Calculations on BaAl4 (space group I4/mmm) with r2SCAN yield a cell volume per atom of 24 A^3/atom.
Calculations on monoclinic FeAgF5 (space group C2/c, monoclinic) with r2SCAN+U yield a cell volume per atom of 14 A^3/atom.
With r2SCAN, we obtain for HgAsO3 (space group P-31m) a cell volume per atom of 16 A^3/atom.
Calculations on GdYAg2Se4 (space group Cmm2) with r2SCAN yield a cell volume per atom of 25 A^3/atom.
With r2SCAN, we obtain for rhombohedral RbClO3 (space group R3m, rhombohedral) a cell volume per atom of 17 A^3/atom. As measured, it has a volume of 17.51 Å³/atom (diffraction).
Calculations on LaPtAgAl5 (space group Imm2) with r2SCAN yield a cell volume per atom of 19 A^3/atom.
Calculations on tetragonal Ca2Fr3Cl7 (space group I4/mmm, tetragonal) with r2SCAN+rVV10 yield a cell volume per atom of 34 A^3/atom.
Calculations on tetragonal Sr5OS4 (space group I4, tetragonal) with r2SCAN+rVV10 yield a cell volume per atom of 25 A^3/atom.
Calculations on tetragonal GaZnRuCo (space group I-4m2, tetragonal) with r2SCAN yield a cell volume per atom of 13 A^3/atom.
Calculations on orthorhombic FeZnMg14O16 (space group Pmmm, orthorhombic) with r2SCAN+U yield a cell volume per atom of 9 A^3/atom.
With r2SCAN, we obtain for tetragonal Zn3Ti2Sc (space group P4/mmm, tetragonal) a cell volume per atom of 16 A^3/atom.
Calculations on triclinic MnNa2KBr6 (space group P1, triclinic) with r2SCAN+U+rVV10 yield a cell volume per atom of 30 A^3/atom.
Calculations on CaAtBr (space group C2/m) with r2SCAN+rVV10 yield a cell volume per atom of 38 A^3/atom.
With r2SCAN, we obtain for rhombohedral CuLiCsP (space group R3m, rhombohedral) a cell volume per atom of 23 A^3/atom.
With r2SCAN, we obtain for Ti6VAl3 (space group P21/m) a cell volume per atom of 16 A^3/atom.
With r2SCAN, we obtain for Y4Mg3Pt (space group P4/mmm) a cell volume per atom of 26 A^3/atom.